matlockite-type GdOCl by sX-LDA -> maximum spin magnetic moment on a single atom 6.870 μ_B
W-Cr-Mn compound W2CrMn in Fm-3m, same cell size and shape as V2CrMn by SOGGA11 -> single-crystal elastic constant C44 134.0 GPa, maximum spin magnetic moment on a single atom 0.000 μ_B, Poisson's ratio from the Hill-averaged bulk and shear moduli 0.333, polycrystalline longitudinal elastic wave velocity vl 5.963 km/s, polycrystalline shear wave velocity 2.983 km/s, Debye temperature from elastic constants 426.0 K
Pd2Ge in P4/nmm, +2.4% biaxial strain in the (001) plane, other dimensions held by PET-MAD-S 1.6 (machine-learned potential) -> strain energy 17.28 meV atom⁻¹, average of the two in-plane principal stresses (tension taken as positive) 6.981 GPa
copper aluminum manganese selenide CuAl4MnSe8 in R3m by HSE06 -> V/N 21 Å3/atom
CdSiN2 in R-3m by PBEsol (remark: doubtful: the cell is unstable against strain in DFT) -> single-crystal elastic constant C11 100.5 GPa, single-crystal elastic constant C12 53.44 GPa, single-crystal elastic constant C13 77.13 GPa, single-crystal elastic constant C33 263.2 GPa, single-crystal elastic constant C44 -27.76 GPa
Re-Fe-Ga compound Re3Fe3Ga2 in Pmmm by r2SCAN -> density of states within about 0.2 eV of the Fermi energy 0.613 states/eV per atom, spin polarization around the Fermi energy -4.13 %, maximum spin magnetic moment on a single atom 2.789 μ_B
mercury zinc telluride Hg3Zn4Te7 in Cm by HSE06 -> B0 44 GPa
Sc-Ir-Co-Ni compound Sc4IrCoNi2 in R-3m by vdW-DF2 -> density of states within about 0.2 eV of the Fermi energy 0.607 states/eV per atom
cubic SrVO3 in Pm-3m by rMS-RPBEl -> net magnetic moment μ 0.2 μ_B/atom
ZrIr3Ge2Si2 in Pm by r2SCAN -> E_f -0.4 eV per atom
Ca3P2O8 in Cmce by r2SCAN -> V/N 13 Å3/atom [experimental value: Ca3P2O8 (R-3m): volume = 11.42 Å³/atom (diffraction)]
strontium tin sulfide SrSnS3 in Cmcm by HSE12+SOC -> theoretical minimum direct band gap 1.482 eV, directional harmonic mean hole mass ⟨1/mh*⟩⁻¹ 0.618 m0
Pb3SnS4 in C2/c, -1% uniaxial strain along [001] by HSE06 -> V/N 26 Å3/atom
alpha-TiAu, (110) biaxial strain, ε = +1.5% by PET-OMAD-S (machine-learned potential) -> strain energy 6.599 meV atom⁻¹, average of the two in-plane principal stresses (tension taken as positive) 4.128 GPa
CO2 in P42/mnm, at 3 GPa by r²SCAN+D3(BJ) (remark: doubtful: two programs disagree under rVV10) -> directional harmonic mean hole mass ⟨1/mh*⟩⁻¹ 2.256 m0
PbMg5S4Se2 in P3m1 by r2SCAN -> E_f -1.4 eV per atom
Mn2CrGeS6 in R3 by HSE06 (remark: doubtful: it includes the strain energy of another functional's geometry) -> E_f -0.5 eV per atom
Ti-Cd-Cu compound Ti8CdCu3 in C2/m by LDA -> density of states within about 0.4 eV of the Fermi energy 0.944 states/eV per atom
Ba2CuCd4Al3 in P-4m2 by MACE-MPA-0 (machine-learned potential) -> lowest q = 0 optical phonon frequency ν_opt (minus sign if imaginary) -30.49 1/cm
cobalt palladium platinum germanide CoPdPt6Ge4 in Pm by PBEsol -> theoretical density 15.27 g/cc, average distance from each atom to its closest neighbor 2.462 Å, lattice parameter along the a axis 5.863 Å, b lattice parameter 3.940 Å, length of lattice vector c 7.658 Å, angle between the a and c axes of the conventional cell 90.88 °
hafnium vanadium molybdenum carbide Hf3VMoC5 in Cm, same cell size and shape as Ti3VMoC5 by MS0 -> density of states within about 0.2 eV of the Fermi energy 0.253 states/eV per atom
ordered Ag2In0.5Ga0.5 in Cmcm by PET-OMAD-S (machine-learned potential) -> V/N 18 Å3/atom
Pd-Bi-Sn compound PdBiSn in R3m by PBEsol -> density of states within about 0.2 eV of the Fermi energy 0.459 states/eV per atom
CsAu in Pm-3m, at 8 GPa by GW (G0W0 from PBE) -> theoretical minimum direct band gap 1.086 eV